Computed values

formula, space group, system, experiment, method, remark, result
Sn₄Ge₂SeTe₅, "P3m1, #156", -, -, rev-vdW-DF2, -, calculated widest gap near the Fermi level 0.436 eV; calculated gap between filled and empty levels 0.436 eV
Ga3Al3As2PSb3, P31m, "(10-10) surface, 18.8 Å film", -, DFT (PBE), -, mean distance to the nearest neighbour 2.496 Å; distance between the film's outermost nuclei 17.66 Å; shortest distance between two atoms 2.402 Å
InAlN2, P3m1, "(11-20) surface, 6.7 Å film", -, DFT (PBE), -, mean distance to the nearest neighbour 1.914 Å; distance between the film's outermost nuclei 5.348 Å; shortest distance between two atoms 1.817 Å
Al₂In₂PAs₂Sb, "Cmmm, #65", -, -, r2SCAN+SOC, -, calculated band gap 0.00 eV
Pt2SSe2Te, P3m1, "sheet, 1 layer", -, vdW-DF-cx, doubtful: it includes the strain energy of another functional's geometry, formation energy -0.27 eV per atom
Nb₄As₃N, "C2, #5", -, -, r2SCAN meta-GGA, -, density of states within about 0.4 eV of the Fermi level 0.233 states/eV per atom
Hg₂SeTe (112̄0), "P3m1, #156", 4.6 Å thin film, -, DFT (PBE), -, surface energy 0.05 J/m²
VTiCN, "R3m, #160", "tin-for-titanium substitution, 25% Sn substitution", -, DFT (PBEsol), -, density of states within about 0.4 eV of the Fermi level 0.480 states/eV per atom
NaHg2, -, "(10-10) film, about 14 Å thick, with Al for the outermost Hg", -, BLYP, -, work function 3.57 eV
wurtzite AlN, "P6₃mc, #186", "neutral aluminum vacancy, supercell size: 36 atoms", -, r2SCAN meta-GGA, -, net spin moment of the cell 3 μB; largest spin moment on one atom 0.242 μB
Ga₂NAs, "R3m, #160", -, -, DFT (PBEsol), -, lattice constant a 3.582 Å; lattice constant c 18.38 Å; density 5.572 g/cm³; mean distance to the nearest neighbour 2.097 Å; shortest distance between two atoms 1.938 Å
Mo₂ReS₅Se, "Cm, #8", "2D sheet, 2 monolayers", -, DFT-LDA, -, density of states within about 0.2 eV of the Fermi level 0.517 states/eV per atom
PdNiSi₂ (001), "P2₁/m, #11", 11.7 Å thin film, -, DFT-LDA, "doubtful: the k-mesh, or the interpolation on it, may be too coarse", density of states within about 0.2 eV of the Fermi level 0.406 states/eV per atom
GeSiO₄, "Cmmm, #65", "gallium-for-silicon substitution, on 1 of 4 sublattice sites", -, DFT (PBE), -, lattice constant a 6.230 Å; lattice constant b 6.231 Å; lattice constant c 2.842 Å; mean distance from the doped site to its 6 nearest neighbours 1.960 Å; change in volume per atom 3.687 %
rutile-type SiO₂ (100), -, 14.7 Å thin film, SiO2 (amorphous): ionisation energy = 9.4 eV, DFT (PBEsol), -, ionization potential 8.52 eV
C11b Cr₂Al (100), -, 4.4 Å thin film, -, DFT-LDA, "doubtful: the average over energy may be far from the value at the Fermi level itself, and can even change the other way", density of states within about 0.2 eV of the Fermi level 1.417 states/eV per atom
Cd₂SSe, "P4/nmm, #129", "chlorine-for-sulfur substitution, on 1 of 8 sublattice sites", -, rVV10, -, density of states within about 0.4 eV of the Fermi level 0.076 states/eV per atom
hcp Tc, P63/mmc, "(0001) surface, 17.6 Å film", "bulk Tc (hcp, P63/mmc): band gap = 0 eV (a metal, no gap)", PW91, -, calculated band gap 0.00 eV
FeCoNi, Imm2, "(100) surface, 4.9 Å film", -, RPBE, doubtful: it includes the strain energy of another functional's geometry, surface energy 2.37 J/m²
ZnAg₃, "P6₃/mmc, #194", -, -, r2SCAN meta-GGA, doubtful, density of states within about 0.4 eV of the Fermi level 0.337 states/eV per atom
ZrTiSi₄, "P2₁/m, #11", -, -, PET-MAD-S 1.6 (machine-learned potential), -, formation energy -0.59 eV per atom
Fe3Ag, Pm-3m, -, -, DFT (PBE), -, net magnetic moment 2.00 μB per atom
Zr₄CAs₄ (100), "I4/mmm, #139", 4.6 Å thin film, -, DFT (PBE), doubtful: it includes the strain energy of another functional's geometry, surface energy 0.55 J/m²
CrZn3As2Cl2, Cmm2, "neutral As vacancy, 32-atom cell", -, DFT (PBEsol), -, density of states within about 0.4 eV of the Fermi level 0.217 states/eV per atom; spin polarisation near the Fermi level 80.09 %; net spin moment of the cell 15 μB; largest spin moment on one atom 3.383 μB
Fe₂CoNi, "P4/mmm, #123", -, -, DFT (PBE), -, density of states within about 0.2 eV of the Fermi level 1.206 states/eV per atom; mean Fermi velocity 2.321 10⁵ m/s; spin polarisation near the Fermi level -74.35 %; largest spin moment on one atom 2.771 μB
HfTiSi₂ (010), "P2₁/m, #11", 5.5 Å thin film, -, DFT (PBE), -, density of states within about 0.2 eV of the Fermi level 0.497 states/eV per atom
InGa2Sb3, Imm2, -, -, PET-MAD-S 1.6 (machine-learned potential), without LO-TO splitting, highest zone-center phonon frequency 213 cm⁻¹
wurtzite ZnS (101̄0), "P6₃mc, #186", 9.8 Å thin film, -, WC, -, surface energy 0.55 J/m²
Ta2O5, Cmmm, "Cl substituting for O (site 3 of 3), 1 in 20", -, MACE-MPA-0 (machine-learned potential), -, substitution energy 2.74 eV
monoclinic ZrO₂, -, -, band gap = 5.5 eV, DFT (PBEsol), -, calculated band gap 3.57 eV
WReO6, P4/mmm, -, -, DFT (PBE), -, lattice constant a 5.395 Å; lattice constant c 3.813 Å; density 6.973 g/cm³; mean distance to the nearest neighbour 1.898 Å; mean distance from Re to its 6 nearest neighbours 1.897 Å
MnP-type PdSi, Pnma, "(001) surface, 12.2 Å film", -, r2SCAN+rVV10+SOC, -, density of states within about 0.2 eV of the Fermi level 0.378 states/eV per atom